When SnGeBi2Te5 (R3m) is calculated with LDA, the arithmetic mean of the Voigt and Reuss shear moduli is 16.99 GPa, the Young's modulus E in the Hill approximation is 44.19 GPa, the c11 is 69.44 GPa, the c12 is 26.51 GPa, the c13 is 23.39 GPa and the c33 is 51.36 GPa. When Mg2Zn5O7 (No. 160) is calculated with MACE-MPA-0 (machine-learned potential), the arithmetic mean of the Voigt and Reuss shear moduli is 43.93 GPa, the Young's modulus E in the Hill approximation is 118.1 GPa, the c11 is 203.2 GPa, the c12 is 96.26 GPa, the c13 is 79.84 GPa and the c33 is 214.5 GPa. When WO3 (No. 221) is calculated with r²SCAN, the arithmetic mean of the Voigt and Reuss shear moduli is 136.6 GPa, the Young's modulus E in the Hill approximation is 348.3 GPa, the energy difference ΔE with respect to the P6/mmm phase is -0.57 meV/atom, the isotropic Poisson ratio (VRH) is 0.275, the polycrystalline longitudinal sound velocity is 7.916 km s⁻¹ and the transverse sound velocity vt of the polycrystalline aggregate is 4.409 km s⁻¹. When ordered In0.625Sc0.375N (No. 35) is calculated with PET-MAD-S 1.6 (machine-learned potential), the arithmetic mean of the Voigt and Reuss shear moduli is 51.17 GPa and the Young's modulus E in the Hill approximation is 136.4 GPa. When Sc2YAlO6 (No. 146) is calculated with MACE-MPA-0+D3(BJ) (machine-learned potential), the arithmetic mean of the Voigt and Reuss shear moduli is 79.86 GPa, the Young's modulus E in the Hill approximation is 208.1 GPa, the c11 is 309.0 GPa, the c12 is 145.9 GPa, the c13 is 108.6 GPa and the c33 is 254.2 GPa. We ran MACE-MPA-0 (machine-learned potential) on Sb2AlNP2 (No. 156) (remark: doubtful: it relaxed to a cell whose proportions differ from the given one's by over 8%) and found that its arithmetic mean of the Voigt and Reuss shear moduli is 18.49 GPa, its Young's modulus E in the Hill approximation is 49.81 GPa, its c11 is 104.8 GPa, its c12 is 60.77 GPa, its c13 is 18.83 GPa and its c33 is 92.66 GPa. Experimentally, PbTe (Fm-3m) has a shear modulus of 22.6 GPa, a Young's modulus of 54.1 GPa (300 K, ultrasonic pulse-echo), a C11 of 105.3 GPa (single crystal, 300 K), a C12 of 7 GPa (single crystal, 300 K), a C44 of 13.22 GPa (single crystal, 300 K) and a Poisson's ratio of 0.26. We ran PBEsol on rock-salt PbTe (Fm-3m) and found that its arithmetic mean of the Voigt and Reuss shear moduli is 27.67 GPa, its Young's modulus E in the Hill approximation is 68.94 GPa, its c11 is 127.5 GPa, its c12 is 4.07 GPa, its c44 is 15.07 GPa and its isotropic Poisson ratio (VRH) is 0.246. We ran PET-OMat-S (machine-learned potential) on Sr2GaAsN4 (No. 99) and found that its arithmetic mean of the Voigt and Reuss shear moduli is 35.84 GPa, its Young's modulus E in the Hill approximation is 96.49 GPa, its c11 is 143.3 GPa, its c12 is 138.0 GPa, its c13 is 49.05 GPa and its c33 is 185.8 GPa. When wurtzite AlP is calculated with GFN1-xTB (tight binding), the arithmetic mean of the Voigt and Reuss shear moduli is 37.06 GPa, the Young's modulus E in the Hill approximation is 94.31 GPa, the c11 is 123.2 GPa, the c12 is 48.68 GPa, the c13 is 34.30 GPa and the c33 is 141.0 GPa. We ran PET-OMat-S (machine-learned potential) on CdHgZnTe3 (No. 9) and found that its arithmetic mean of the Voigt and Reuss shear moduli is 15.64 GPa, its Young's modulus E in the Hill approximation is 41.03 GPa, its highest Γ-point phonon frequency of the simulation cell is 163.9 cm-1, its relative energy vs. the Cm ordering with 71% heteroatomic pairs is -0.057 meV/atom, its isotropic Poisson ratio (VRH) is 0.312 and its polycrystalline longitudinal sound velocity is 3.042 km s⁻¹. We ran EAM (force field) on Fe2Ni3Ag3 (No. 99) (remark: doubtful: it relaxed to a cell whose proportions differ from the given one's by over 8%) and found that its arithmetic mean of the Voigt and Reuss shear moduli is 39.85 GPa, its Young's modulus E in the Hill approximation is 107.6 GPa, its c11 is 163.9 GPa, its c12 is 76.03 GPa, its c13 is 114.2 GPa and its c33 is 144.0 GPa. We ran PET-OMat-S (machine-learned potential) on Sn6C5Ge (No. 8) and found that its arithmetic mean of the Voigt and Reuss shear moduli is 64.29 GPa and its Young's modulus E in the Hill approximation is 157.2 GPa. When SnZnSe2 (No. 166) is calculated with PET-OMat-S (machine-learned potential), the arithmetic mean of the Voigt and Reuss shear moduli is 16.07 GPa, the Young's modulus E in the Hill approximation is 43.97 GPa, the c11 is 75.30 GPa, the c12 is 48.02 GPa, the c13 is 42.35 GPa and the c33 is 85.06 GPa. We ran MACE-MPA-0 (machine-learned potential) on InAlO3 (No. 155) and found that its arithmetic mean of the Voigt and Reuss shear moduli is 86.36 GPa, its Young's modulus E in the Hill approximation is 224.4 GPa, its c11 is 331.6 GPa, its c12 is 156.4 GPa, its c13 is 109.3 GPa and its c33 is 277.4 GPa. When CdZn2SeTe2 (No. 156) is calculated with Stillinger-Weber (force field), the arithmetic mean of the Voigt and Reuss shear moduli is 23.55 GPa, the Young's modulus E in the Hill approximation is 61.88 GPa, the c11 is 83.77 GPa, the c12 is 38.97 GPa, the c13 is 38.55 GPa and the c33 is 100.4 GPa. We ran PET-OMAD-S (machine-learned potential) on Hf3CN2 (No. 10) and found that its arithmetic mean of the Voigt and Reuss shear moduli is 167.9 GPa, its Young's modulus E in the Hill approximation is 412.1 GPa, its isotropic Poisson ratio (VRH) is 0.227, its polycrystalline longitudinal sound velocity is 5.897 km s⁻¹, its transverse sound velocity vt of the polycrystalline aggregate is 3.505 km s⁻¹ and its Debye temperature (elastic) is 509.7 K. We ran PET-OMAD-S (machine-learned potential) on Zr6GaAl5 (C2/m) and found that its arithmetic mean of the Voigt and Reuss shear moduli is 50.90 GPa and its Young's modulus E in the Hill approximation is 131.1 GPa. We ran PET-OMat-S (machine-learned potential) on InSn (No. 194) (remark: doubtful: it relaxed to a cell whose proportions differ from the given one's by over 8%) and found that its arithmetic mean of the Voigt and Reuss shear moduli is 12.97 GPa, its Young's modulus E in the Hill approximation is 35.16 GPa, its c11 is 48.64 GPa, its c12 is 29.94 GPa, its c13 is 36.36 GPa and its c33 is 74.80 GPa. We ran PET-OMAD-S+D3(BJ) (machine-learned potential) on Li2NaAs (Fm-3m) and found that its arithmetic mean of the Voigt and Reuss shear moduli is 32.31 GPa, its Young's modulus E in the Hill approximation is 76.42 GPa, its c11 is 70.55 GPa, its c12 is 24.94 GPa, its c44 is 40.81 GPa and its isotropic Poisson ratio (VRH) is 0.183. When fluorite-type PtSn2 (No. 225) is calculated with PET-OMat-S (machine-learned potential), the arithmetic mean of the Voigt and Reuss shear moduli is 4.79 GPa, the Young's modulus E in the Hill approximation is 14.12 GPa, the c11 is 115.7 GPa, the c12 is 80.66 GPa and the c44 is 1.17 GPa. We ran PET-MAD-S 1.6 (machine-learned potential) on LaSc2S4Cl (P4/mmm) and found that its arithmetic mean of the Voigt and Reuss shear moduli is 16.43 GPa, its Young's modulus E in the Hill approximation is 44.93 GPa, its c11 is 89.36 GPa, its c12 is 60.74 GPa, its c13 is 34.86 GPa and its c33 is 77.26 GPa. When CrCo3Si4 (No. 146) is calculated with PET-OMat-S (machine-learned potential), the arithmetic mean of the Voigt and Reuss shear moduli is 102.4 GPa, the Young's modulus E in the Hill approximation is 260.9 GPa, the c11 is 327.4 GPa, the c12 is 116.2 GPa, the c13 is 132.4 GPa and the c33 is 314.2 GPa. We ran PET-OMAD-S (machine-learned potential) on TaHf2VC2 (No. 8) and found that its arithmetic mean of the Voigt and Reuss shear moduli is 82.19 GPa, its Young's modulus E in the Hill approximation is 212.4 GPa, its isotropic Poisson ratio (VRH) is 0.292, its polycrystalline longitudinal sound velocity is 4.805 km s⁻¹, its transverse sound velocity vt of the polycrystalline aggregate is 2.603 km s⁻¹ and its Debye temperature (elastic) is 359.0 K. Measurements on ZnS (zincblende, F-43m) find a Young's modulus of 75 GPa. Measurements on ZnS (β, F-43m) find a shear modulus of 31.2 GPa. We ran PBEsol on 9R-ZnS and found that its arithmetic mean of the Voigt and Reuss shear moduli is 34.25 GPa, its Young's modulus E in the Hill approximation is 89.73 GPa, its c11 is 127.4 GPa, its c12 is 59.79 GPa and its c13 is 46.49 GPa. When Cu6SbAsS8 (No. 6) is calculated with PET-OMAD-S (machine-learned potential), the arithmetic mean of the Voigt and Reuss shear moduli is 26.54 GPa and the Young's modulus E in the Hill approximation is 71.63 GPa. We ran PBEsol on In2AlAs3 (No. 156) (lattice parameters set to In2AlSb3 values) and found that its arithmetic mean of the Voigt and Reuss shear moduli is 22.82 GPa, its Young's modulus E in the Hill approximation is 47.89 GPa, its c11 is 49.10 GPa, its c12 is 3.41 GPa, its c13 is -0.04 GPa and its c33 is 54.62 GPa. When CoCuAl2 (No. 225) is calculated with PET-OMat-S (machine-learned potential), the arithmetic mean of the Voigt and Reuss shear moduli is 61.29 GPa, the Young's modulus E in the Hill approximation is 161.2 GPa, the c11 is 180.0 GPa, the c12 is 127.4 GPa, the c44 is 106.8 GPa and the isotropic Poisson ratio (VRH) is 0.315. When Fe4PtPdNi2 (Pmm2) is calculated with PET-OMat-S (machine-learned potential), the arithmetic mean of the Voigt and Reuss shear moduli is 73.23 GPa, the Young's modulus E in the Hill approximation is 188.6 GPa, the isotropic Poisson ratio (VRH) is 0.288, the polycrystalline longitudinal sound velocity is 4.820 km s⁻¹, the transverse sound velocity vt of the polycrystalline aggregate is 2.632 km s⁻¹ and the Debye temperature (elastic) is 375.4 K. We ran PET-MAD-S 1.6+D3(BJ) (machine-learned potential) on GeSSe (No. 156) and found that its arithmetic mean of the Voigt and Reuss shear moduli is 19.78 GPa, its Young's modulus E in the Hill approximation is 50.95 GPa, its c11 is 128.7 GPa, its c12 is 56.30 GPa, its c13 is 12.00 GPa and its c33 is 34.82 GPa. When ZnSnO3 (No. 160) is calculated with MACE-MPA-0+D3(BJ) (machine-learned potential), the arithmetic mean of the Voigt and Reuss shear moduli is 37.16 GPa, the Young's modulus E in the Hill approximation is 103.6 GPa, the c11 is 223.6 GPa, the c12 is 156.2 GPa, the c13 is 137.6 GPa and the c33 is 177.2 GPa. When Na2CdPbO4 (I-4m2) (at 3 GPa) is calculated with MACE-MPA-0 (machine-learned potential), the arithmetic mean of the Voigt and Reuss shear moduli is 48.67 GPa, the Young's modulus E in the Hill approximation is 123.6 GPa, the c11 is 187.3 GPa, the c12 is 47.88 GPa, the c13 is 60.82 GPa and the c33 is 111.7 GPa. We ran PBE on LiBiTi2O6 (No. 25) and found that its arithmetic mean of the Voigt and Reuss shear moduli is 26.48 GPa, its Young's modulus E in the Hill approximation is 69.98 GPa, its isotropic Poisson ratio (VRH) is 0.322, its polycrystalline longitudinal sound velocity is 4.523 km s⁻¹ and its transverse sound velocity vt of the polycrystalline aggregate is 2.320 km s⁻¹.